DFT results

HSE06+D3 run on Br (space group I4/m) (remark: without LO-TO splitting) finished: highest zone-center phonon = 281 cm-1 [measured: Br (Cmce): highest zone-centre phonon 301 cm⁻¹ (Raman spectroscopy)]
hybrid DFT (HSE06) run on Cu2MgSnSSe3 (space group Cm), on the lattice of Cu2CdSnSSe3 finished: calculated smallest direct gap = 1.092 eV
RS-DDH run on α-ILiO₃, pressurized to 10 GPa finished: calculated smallest direct gap = 5.328 eV
OFR2 run on ordered Hf₀.₅Ti₀.₅N (space group P3̄m1) (remark: doubtful: it includes the strain energy of another functional's geometry) finished: formation energy = -1.88 eV/atom
hybrid DFT (HSE06) run on cubic SiSr₂ (space group Fm3̄m), ε_biax = +1.6% in the (001) plane, all other strains zero finished: calculated smallest direct gap = 0.779 eV
DFT-PBEsol run on La₅O₉Y (space group P3m1) finished: elastic constant C33 = 139.5 GPa, elastic constant C44 = 66.53 GPa, Poisson's ratio (Hill average) = 0.352, longitudinal speed of sound in a polycrystal = 5.251 km/s, transverse speed of sound in a polycrystal = 2.506 km/s, elastic Debye temperature = 336.4 K
DFT (LDA) run on BCl₂KO₃Zn₂ (space group R32), +1.5% (0001) biaxial strain finished: lowest optical phonon at the zone centre (negative if imaginary) = 43.11 cm⁻¹
hybrid DFT (HSE06) run on NiRhSi4 (space group P4/mmm) (remark: doubtful) finished: density of states within about 0.4 eV of the Fermi level = 0.183 states/eV per atom